- TiV4Cr (010) (space group C2/m), 8.3 Å thin film: r2SCAN+rVV10 specific surface energy 2.70 J/m2
- TaVO5 (space group Pnma), Ge substitutional on O (site 3 of 4), 1/20 substitution: HSE lattice constant a 12.12 Å, lattice constant b 5.589 Å, lattice parameter c 6.843 Å, average distance from the dopant site to its nearest neighbor 1.934 Å, relative change in volume per atom 1.000 %
- CsNaPtAs2 (space group Cmcm), (100) surface, 6.8 Å film: AM05 (remark: doubtful) calculated VBM–CBM gap 1.14 eV
- La8Ir3PdAu4 (space group R-3m): HSE electronic density of states near the Fermi level (within about 0.4 eV) 0.493 states/eV per atom
- Zr3O2Se3Te (space group Cm): MS-B86bl electronic density of states near the Fermi level (within about 0.4 eV) 0.168 states/eV per atom
- CoFe, (110) film, t ≈ 8 Å, outermost Fe atoms replaced with Pt: WC calculated VBM–CBM gap 0.00 eV
- Ca2MgO3 (space group P-3m1), Ga substituting for Mg, 1 in 4: r2SCAN+SOC total spin moment per cell 0.993 μ_B, largest local spin magnetic moment μ_spin 0.388 μ_B, magnitude of the largest atomic orbital magnetic moment 0.000 μ_B
- Si2CGe (space group Pmm2), neutral Ge-site vacancy (site 3 of 3), 48-atom simulation cell: GGA-PBEsol electronic density of states near the Fermi level (within about 0.4 eV) 0.169 states/eV per atom
- Pd2Au2Al (space group I4/mmm): GGA-PBEsol electronic density of states near the Fermi level (within about 0.2 eV) 0.294 states/eV per atom, GH 36.76 GPa, polycrystalline Young's modulus (Hill) 103.1 GPa, elastic stiffness coefficient c11 208.6 GPa, elastic stiffness coefficient c12 154.4 GPa, elastic stiffness coefficient c13 168.9 GPa
- RuB, (11-20) film, t ≈ 7 Å, outermost Ru atoms replaced with Co: r²SCAN WF 4.21 eV
- Pd8AuSn2 (space group Immm), (001) surface, 17.9 Å film: MACE-MPA-0 (machine-learned potential) specific surface energy 1.33 J/m2
- Ca3PdIn3Sn2 (10-10) (space group P-62m), 13.1 Å thin film: rev-vdW-DF2 (remark: doubtful: it includes the strain energy of another functional's geometry) specific surface energy 0.77 J/m2
- Co3CuAu5In6 (space group Cm), two dopants in close proximity: HISS (remark: doubtful: it includes the strain energy of another functional's geometry) E_int of the pair (< 0 for attraction) -0.660 eV
- HfRhNiZn (100) (space group I-4m2), 4.0 Å thin film: AM05 WF 3.81 eV
- VIr3 (space group Pm-3m), Au substituting for V, 1 in 8: r²SCAN electronic density of states near the Fermi level (within about 0.4 eV) 0.657 states/eV per atom
- Ge4Si11C (space group Cm), neutral C antisite on the Si site (site 11 of 11), 32-atom simulation cell: HSE electronic density of states near the Fermi level (within about 0.4 eV) 0.019 states/eV per atom
- SrNi2TeO6 (space group R3), neutral Ni vacancy (site 2 of 2), 40-atom cell: r²SCAN calculated largest eigenvalue gap in the neighborhood of the Fermi level 1.391 eV, calculated energy separation between the highest filled and lowest empty states 0.159 eV
- AlSnS2 (100) (space group I4/mcm), 11.7 Å thin film: GGA-PBEsol specific surface energy 0.15 J/m2
- YbVO4 (space group I41/amd), (100) surface, 10.5 Å film: GGA-PBEsol (remark: 4f moments left out) magnetic moment per atom 0.00 μB per atom
- Pt3SeS3Te2 (space group P3m1): r²SCAN electronic density of states near the Fermi level (within about 0.4 eV) 0.299 states/eV per atom
- HfCrAlC (space group P-6m2), neutral Hf-site vacancy, 32 atoms per supercell, pure elements as reference: r²SCAN formation enthalpy 4.53 eV
- Ag2Zn3Ga2 (100) (space group C2/m), 17.3 Å thin film: LDA (remark: doubtful: it includes the strain energy of another functional's geometry) specific surface energy 1.18 J/m2
- ordered Sn3SbTe0.5Se1.5 (space group P-1), neutral Sn-site vacancy (next to 3 Sb and 3 Se), 36 atoms per supercell, pure elements as reference: HSE (remark: doubtful: it includes the strain energy of another functional's geometry) formation enthalpy 0.51 eV
- LaPdZnGe2 (space group I-4m2), neutral Ge-site vacancy, 25-atom simulation cell: rev-vdW-DF2 electronic density of states near the Fermi level (within about 0.4 eV) 0.378 states/eV per atom
- KZnP (space group P-6m2): r²SCAN calculated direct gap Eg,dir 1.321 eV
- spinel GeCu2O4: r²SCAN lattice constant a 5.571 Å; vs expt.: a = 5.594, c = 9.362 Å (50 K, neutron powder diffraction)
- Mn2Ga2Sn (0001) (space group P-3m1), 5.0 Å thin film: LDA electronic density of states near the Fermi level (within about 0.2 eV) 0.873 states/eV per atom, spin polarisation near the Fermi level -49.51 %, largest local spin magnetic moment μ_spin 3.245 μ_B
- Cs2KIrH6 (110) (space group Fm-3m), 12.4 Å thin film: SCAN EA 1.16 eV
- TaNb2Mo5C8 (space group Pm): r2SCAN+SOC (remark: doubtful: it includes the strain energy of another functional's geometry) formation energy from the elements -0.24 eV/atom
- IrCo3Ni (space group Cm): r2SCAN+rVV10 electronic density of states near the Fermi level (within about 0.4 eV) 0.944 states/eV per atom, spin polarisation near the Fermi level -57.25 %, largest local spin magnetic moment μ_spin 2.033 μ_B
- ordered In0.25Al0.75As0.375Sb0.625 (space group R3m), neutral Sb-site vacancy (site 4 of 5), 48 atoms per supercell, pure elements as reference: GGA-PBEsol formation enthalpy 3.26 eV
- ordered Sn0.375Ge0.4375Si0.1875 (space group Pm), neutral Si self-interstitial, 32 atoms per supercell, pure elements as reference: MACE-MPA-0 (machine-learned potential) formation enthalpy 1.78 eV